Benchmark for C3H4KN9O3 (P-1)

### Volume
| source | value | notes |
|---|---|---|
| measured | 11.72 Å³/atom | 200 K, diffraction |
| r2SCAN+rVV10 | 10.91 Å³/atom | calculated |